{"formula": "alpha-BiFeO3", "case": "transition: Néel", "xc": "HSE06 fit to orders", "mean-field Néel temperature T_N from HSE06 energy mapping [K]": 714, "Weiss temperature θ from exchange constants fitted to HSE06 spin-configuration energies [K]": -807, "magnon band width W_mag (HSE06 fit to spin configurations) [meV]": 75, "magnon velocity from HSE06 energy mapping [km s⁻¹]": 26.5, "experiment": "highest magnon energy 72.5 meV (at 5 K, by inelastic neutron scattering, on co-aligned single crystals)"}